DFT results

With DFT-LDA, we obtain for AuB$_3$P$_3$ (space group Pm) a density of states within about 0.2 eV of the Fermi energy of 0.149 states/eV per atom. With DFT (PBE), we obtain for Al$_2$O$_6$PbTi (space group I$\bar{4}$2m) (under an applied pressure of 5 GPa) a calculated direct gap E$_g$,dir of 1.387 eV. With DFT (PBEsol), we obtain for HNa (space group Fm$\bar{3}$m) ([001] axis strained uniaxially by +1.2%) (remark: without LO-TO splitting) a highest optical phonon frequency at Γ of 537 cm⁻¹. Experiment gives unstrained HNa (Fm-3m) a highest zone-centre phonon of 500.3 cm⁻¹ (powder, zone-centre TO phonon). With r2SCAN meta-GGA, we obtain for rocksalt CrN (space group Fm$\bar{3}$m) (remark: not the ground state) a density of states within about 0.2 eV of the Fermi energy of 0.295 states/eV per atom, a ⟨v$_F$⟩ of 2.772 10⁵ m/s, a spin polarisation in the vicinity of the Fermi level of 72.92 % and a max. atomic spin moment m$_s$ of 2.875 Bohr magnetons. As measured, it has an ordered moment of 2.4 μB (for Cr, in the orthorhombic phase below the Néel point, by neutron diffraction).